First-principles data

Se6 Sn1 Ti1 Zr1 (space group P3m1), +1.5% strain applied along the [0001] axis by rVV10 -> average volume per atom 26 A^3/atom
WHfMoO6 (space group P1) by DFT-HSE06 (remark: not the ground state) -> average volume per atom 19 A^3/atom
As1 Ba4 Bi1 Cd2 Sb2 (space group Pm) by DFT-r2SCAN -> average volume per atom 37 A^3/atom
TaIrSi (space group F-43m), -0.75% biaxial strain in the (001) plane by WC -> average volume per atom 17 A^3/atom [lab value: unstrained TaIrSi (Pnma): volume 14.64 Å³/atom (diffraction)]
open-framework Si (Si24), +1% equibiaxial strain in (010) by SCAN+rVV10 -> average volume per atom 22 A^3/atom [lab value: unstrained Si (Fd-3m): volume 20.02 Å³/atom (diffraction)]
Cu2 Pt1 (space group Cmcm) by DFT-r2SCAN -> average volume per atom 13 A^3/atom
C11b Cr2Al, -1% strain applied along the [100] axis by PET-OMat-S (machine-learned potential) -> average volume per atom 13 A^3/atom
Ba1 Bi1 O6 P1 (space group P312) by MACE-MPA-0 (machine-learned potential) -> average volume per atom 15 A^3/atom
Al2 Ca1 Pt3 (space group P6/mmm) by DFT-PBEsol -> average volume per atom 17 A^3/atom
Ag2 Cl6 Na1 Sc1 (space group R3), +1.5% equibiaxial strain in (0001) by PET-OMAD-S (machine-learned potential) -> average volume per atom 24 A^3/atom
Ca1 Cu2 Zn2 (space group I4/mmm) by HSE12s -> average volume per atom 19 A^3/atom
SiC (space group Pmm2) by GFN1-xTB (tight binding) -> average volume per atom 12 A^3/atom [lab value: SiC (R3m): volume 10.35 Å³/atom (diffraction)]